Computed values

## TiVMoPt intermetallic in F$\bar{4}$3m, No. 216
PET-MAD-S 1.6 (machine-learned potential) results
formation energy: -0.49 eV/atom

## BiSb$_{3}$S$_{2}$Se$_{2}$Te$_{2}$ in Pm, No. 6
r2SCAN+D3(BJ) results
remark: doubtful: the gap is so narrow that the bands may be inverted
electron effective mass: 0.18 m_e

## Y$_{4}$Rh$_{3}$Pd intermetallic in P4/mmm, No. 123, neutral vacancy on the Pd sublattice, cell size N$_{atoms}$ = 32
HSE06 results
density of states within about 0.4 eV of the Fermi level: 0.436 states/eV per atom

## Ta$_{3}$Mo intermetallic, slab model of the (001) surface, ~11 Å slab cut parallel to the {332} planes of the cubic parent structure
rMS-RPBEl results
work function: 3.80 eV

## NbMo$_{3}$Cu$_{2}$Al$_{6}$ intermetallic in P3m1, No. 156
HSE06 results
density of states within about 0.4 eV of the Fermi level: 0.305 states/eV per atom

## Zr$_{3}$NbC$_{2}$N$_{2}$ in R$\bar{3}$m, No. 166, (11$\bar{2}$0) surface, 6.4 Å thick layer
r2SCAN+SOC results
work function: 3.22 eV

## PtAu$_{2}$Cu$_{3}$ intermetallic in C2/m, No. 12, neutral Pt on the Au site (site 2 of 3), cell size N$_{atoms}$ = 36
PBEsol results
density of states within about 0.4 eV of the Fermi level: 0.326 states/eV per atom

## Ti$_{2}$Co$_{2}$Cu intermetallic in P4/mbm, No. 127, (100) surface, 13.3 Å thick layer
r2SCAN+rVV10 results
density of states within about 0.2 eV of the Fermi level: 0.794 states/eV per atom

## scandium vanadium rhodium boride Sc$_{2}$VRh$_{5}$B$_{2}$ in P4/mbm, No. 127, neutral Rh on the vanadium site, cell size N$_{atoms}$ = 40
r²SCAN results
mean outward shift of the defect site's first shell of neighbours: 0.043 Å
largest shift of a host atom: 0.090 Å

## calcium iron nitride Ca$_{3}$FeN$_{3}$ in Cmcm, No. 63, (001) surface, 7.4 Å thick layer
HSE06 results
remark: doubtful: it includes the strain energy of another functional's geometry
surface energy: 0.92 J/m2

## VPd$_{5}$Cu$_{4}$ intermetallic in P4/mmm, No. 123
EV93 results
density of states within about 0.2 eV of the Fermi level: 0.538 states/eV per atom
spin polarisation near the Fermi level: 26.44 %
largest spin moment on one atom: 1.411 μB

## corundum-type Ti2O3 in R-3c
HSE06 results
volume: 10.3 Å³/atom
measured: volume = 10.53 Å³/atom (diffraction)

## IrCo2Ag in R-3m
PBEsol results
density of states within about 0.4 eV of the Fermi level: 0.987 states/eV per atom
spin polarisation near the Fermi level: -39.56 %
largest spin moment on one atom: 1.697 μB

## sodium silver aluminum selenide NaAgAl$_{2}$Se$_{4}$ in I$\bar{4}$, No. 82
r²SCAN results
hole mass (harmonic mean over directions): 1.536 m_e
shear modulus (Hill average): 13.40 GPa
Young's modulus (Hill average): 36.67 GPa
highest zone-centre vibration of the computed cell: 370.0 cm⁻¹
Poisson's ratio (Hill average): 0.368
longitudinal speed of sound in a polycrystal: 3.972 km/s

## scandium zirconium phosphide Sc$_{5}$ZrP$_{6}$ in C2/m, No. 12, (010) surface, 5.6 Å thick layer
r2SCAN+SOC results
calculated band gap: 0.00 eV

## Pt2SSe3 in Pm, sheet, 1 layer
HSE06+D3 results
mean distance to the nearest neighbour: 2.444 Å
height between the outermost atoms: 2.784 Å
lattice constant a: 3.633 Å
lattice constant b: 12.59 Å